First-principles data

Q: What does hybrid DFT (HSE06) give for SrLaGaO4 (space group I4mm)?
A: The enthalpy of formation is -2.8 eV atom⁻¹.

Q: What does DFT (r2SCAN) give for trigonal W2B4H (space group No. 156) (ISPIN = 1)?
A: The enthalpy of formation is -0.2 eV atom⁻¹.

Task: estimate the r2SCAN+rVV10 result for rhombohedral PbMg(BO3)2 (space group No. 148).
Answer: enthalpy of formation -2.3 eV atom⁻¹

Q: What does DFT (r2SCAN) give for orthorhombic K2Zr11NbTe8 (space group No. 51)?
A: The enthalpy of formation is -0.9 eV atom⁻¹.

Task: estimate the DFT (r2SCAN) result for monoclinic ThSF2 (space group No. 11).
Answer: enthalpy of formation -3.6 eV atom⁻¹

Q: What does r2SCAN+rVV10 give for trigonal CaMg2Bi2 (space group No. 164)?
A: The enthalpy of formation is -0.7 eV atom⁻¹.

Q: What does DFT (PBEsol) give for La2Co2AlGe (space group P4mm)?
A: The enthalpy of formation is -0.5 eV atom⁻¹.

Q: What does r2SCAN+rVV10 give for tetragonal LiYTiO4 (space group No. 113)?
A: The enthalpy of formation is -3.4 eV atom⁻¹.

Q: What does DFT (r2SCAN) give for monoclinic NaLu3O5 (space group No. 12)?
A: The enthalpy of formation is -3.4 eV atom⁻¹.

Q: What does DFT (r2SCAN) give for orthorhombic CaLaSi2 (space group No. 59)?
A: The enthalpy of formation is -0.7 eV atom⁻¹.

Task: estimate the DFT (r2SCAN) result for Bi4Si3O12 (space group I-43d).
Answer: enthalpy of formation -2.2 eV atom⁻¹

Q: What does DFT (r2SCAN) give for PaHg3 (space group Fm-3m)?
A: The enthalpy of formation is 0.0 eV atom⁻¹.

Task: estimate the DFT (r2SCAN) result for cubic Ba2AlSbO6 (space group No. 225).
Answer: enthalpy of formation -2.7 eV atom⁻¹

Q: What does DFT (PBEsol) give for tetragonal Zn2GeO4 (space group No. 122)?
A: The enthalpy of formation is -1.6 eV atom⁻¹.

Task: estimate the DFT (r2SCAN) result for orthorhombic LiSrPd (space group No. 71).
Answer: enthalpy of formation -0.3 eV atom⁻¹

Task: estimate the DFT (r2SCAN) result for tetragonal Th2ZnSb2N2 (space group No. 115).
Answer: enthalpy of formation -1.2 eV atom⁻¹

Q: What does r2SCAN+rVV10 give for trigonal Cs6PdAu2 (space group No. 162)?
A: The enthalpy of formation is -0.1 eV atom⁻¹.

Task: estimate the optB86b-vdW result for rhombohedral Y3PtTeBr2 (space group No. 160).
Answer: enthalpy of formation -1.5 eV atom⁻¹

Task: estimate the DFT (r2SCAN) result for trigonal TlZr2BBr2 (space group No. 164).
Answer: enthalpy of formation -1.1 eV atom⁻¹

Q: What does DFT (r2SCAN) give for triclinic AlHF2 (space group No. 2)?
A: The enthalpy of formation is -2.6 eV atom⁻¹.

Task: estimate the DFT (r2SCAN) result for orthorhombic KVO3·H2O (space group No. 62).
Answer: enthalpy of formation -2.0 eV atom⁻¹

In the lab, Mg4Nb2O9 (P-3c1) shows a formation enthalpy of -4424 kJ/mol (powder, DSC heat of reaction of MgO with Nb2O5).
Q: What does DFT (r2SCAN) give for trigonal Mg4Nb2O9 (space group No. 165)?
A: The enthalpy of formation is -3.0 eV atom⁻¹.

Task: estimate the DFT (r2SCAN) result for GaSbO4 (space group I41md).
Answer: enthalpy of formation -1.8 eV atom⁻¹

Task: estimate the DFT (r2SCAN) result for rhombohedral PtPb3 (space group No. 148).
Answer: enthalpy of formation -0.1 eV atom⁻¹

Task: estimate the DFT (r2SCAN) result for rhombohedral Ca3Ni8Rh (space group No. 166).
Answer: enthalpy of formation -0.2 eV atom⁻¹

Q: What does DFT (PBE) give for orthorhombic NaAuGe (space group No. 44)?
A: The enthalpy of formation is -0.3 eV atom⁻¹.

Q: What does r2SCAN+rVV10 give for trigonal PbMg2I6 (space group No. 162)?
A: The enthalpy of formation is -1.0 eV atom⁻¹.

Q: What does r2SCAN+rVV10 give for TlScSe2 (space group P63/mmc) (no spin)?
A: The enthalpy of formation is -1.5 eV atom⁻¹.

Task: estimate the DFT (r2SCAN) result for hexagonal La3CuHfS7 (space group No. 173).
Answer: enthalpy of formation -2.0 eV atom⁻¹

Task: estimate the DFT (r2SCAN) result for tetragonal ErAu2 (space group No. 139).
Answer: enthalpy of formation -1.0 eV atom⁻¹

Task: estimate the DFT (PBEsol) result for C15 YPt2.
Answer: enthalpy of formation -1.1 eV atom⁻¹

Task: estimate the r2SCAN+rVV10 result for HgCd2F6 (space group Immm).
Answer: enthalpy of formation -2.2 eV atom⁻¹